| crystal | symmetry | system | method | remark | result | measured |
|---|---|---|---|---|---|---|
| Li2TaNbO6 | P4mm | - | PBE | - | shear modulus (Hill average) 62.04 GPa; Young's modulus (Hill average) 158.3 GPa; elastic constant C11 299.1 GPa; elastic constant C12 46.46 GPa; elastic constant C13 74.63 GPa | - |
| Sr2BiTaO6 | I4/m | - | PBE | - | hole mass (harmonic mean over directions) 0.449 m_e | - |
| AgCuCl2 | R-3m | - | LAK | doubtful: it includes the strain energy of another functional's geometry | formation energy -0.66 eV per atom | - |
| GaAl2As2Sb | Imm2 | - | PBE+D3(BJ) | - | volume 24.8 Å³ per atom | - |
| In4GaAl2P7 | R3m | P = 2 GPa | PBE | - | calculated band gap 1.00 eV | - |
| WSTe | - | sheet | HSE06 | doubtful | ionization energy 4.72 eV | - |
| HfPtSi | F-43m | - | r²SCAN | without LO-TO splitting | highest zone-center phonon 262 cm⁻¹ | - |
| MnFeTe2 | - | atomically thin sheet, in-plane uniaxial ε = -1%, ⊥ shortest lattice translation | PBE | - | work function 4.33 eV | - |
| SrZrCo4As4 | C2/m | in the ferromagnetic phase | PBE | - | magnetic moment 0.28 μB per atom | - |
| LaIn3 | Pm-3m | - | PBE | - | shear modulus (Hill average) 27.70 GPa; Young's modulus (Hill average) 69.99 GPa; elastic constant C11 82.90 GPa; elastic constant C12 32.51 GPa; elastic constant C44 29.51 GPa; Poisson's ratio (Hill average) 0.263 | - |
| wurtzite CdS | - | - | PBE | without LO-TO splitting | highest zone-center phonon 280 cm⁻¹ | CdS (F-43m): highest zone-centre phonon = 246 cm⁻¹ (film, 4.1 nm, 100 K, in situ resonant Raman) |
| Sr2HfPbO6 | Fm-3m | - | PBE | doubtful: it includes the strain energy of another functional's geometry | formation energy -2.47 eV per atom | - |